With r2SCAN, we obtain for M-type lutetium tantalate a cell volume per atom of 12 Å^3/atom. In experiments on LuTaO4 (P2/c), the volume is 11.92 Å³/atom (diffraction). With r²SCAN+rVV10, we obtain for Tl3AsS3 [R3m] a cell volume per atom of 26 Å^3/atom. As measured, it has a volume of 26.41 Å³/atom (diffraction). With r2SCAN, we obtain for Nb₂FeNiSi₂ [I4̄2d] a cell volume per atom of 15 Å^3/atom. With r²SCAN+rVV10, we obtain for barium arsenide (Ba₃As₂) [Cmcm] a cell volume per atom of 40 Å^3/atom. Calculations on TbNi₂B₅C [Imm2] with r2SCAN yield a cell volume per atom of 9 Å^3/atom. Calculations on Ca₂(CN₂)Cl₂ [C2/m] with r2SCAN yield a cell volume per atom of 18 Å^3/atom. With r2SCAN, we obtain for MgMoZnB₂ [P3m1] a cell volume per atom of 12 Å^3/atom. With r2SCAN, we obtain for HfV₂Ga₄ [I4/mmm] a cell volume per atom of 15 Å^3/atom. With r2SCAN, we obtain for TaON [P213] a cell volume per atom of 10 Å^3/atom. Experimentally, TaON (P21/c) has a volume of 10.66 Å³/atom (diffraction). Calculations on Np₂NiB₂N₂ [P4̄m2] with r2SCAN yield a cell volume per atom of 13 Å^3/atom. With r2SCAN, we obtain for BaLaCuO₄ [C2/m] a cell volume per atom of 14 Å^3/atom. With rev-vdW-DF2, we obtain for SnBr2F2 [I4/mmm] a cell volume per atom of 26 Å^3/atom. With r²SCAN+rVV10, we obtain for PbCdO₃ [R3c] a cell volume per atom of 14 Å^3/atom. Calculations on PtGa [P2₁3] with r2SCAN yield a cell volume per atom of 15 Å^3/atom. Calculations on Sc₂O₂Se [P6₃/mmc] with r2SCAN yield a cell volume per atom of 14 Å^3/atom. With r²SCAN+rVV10, we obtain for Au2InGa2Sn [R3m] a cell volume per atom of 21 Å^3/atom. Calculations on OsIr₃Al₄ [I4/mmm] with r2SCAN yield a cell volume per atom of 13 Å^3/atom. Calculations on SrCdAs₂O₇ [P1̄] with r2SCAN yield a cell volume per atom of 14 Å^3/atom. With r2SCAN, we obtain for barium aluminum tantalate (Ba₂AlTaO₆) [Fm3̄m] a cell volume per atom of 13 Å^3/atom. Calculations on lanthanum platinum borocarbide (LaPt₂B₂C) [I4/mmm] with r2SCAN yield a cell volume per atom of 14 Å^3/atom. With r2SCAN, we obtain for ordered NiSn₀.₂₅Ge₀.₇₅ [P2₁/m] a cell volume per atom of 14 Å^3/atom. With r2SCAN, we obtain for Er₂CuP₂ [P6₃/mmc] a cell volume per atom of 19 Å^3/atom. With r2SCAN, we obtain for GeSi₄O(AsO₄)₆ [R3̄] a cell volume per atom of 13 Å^3/atom. With r²SCAN+rVV10, we obtain for zirconium silicon selenide (ZrSiSe) [P4/nmm] a cell volume per atom of 19 Å^3/atom. When ZrSiSe (P4/nmm) is measured, the volume is 18.30 Å³/atom (diffraction).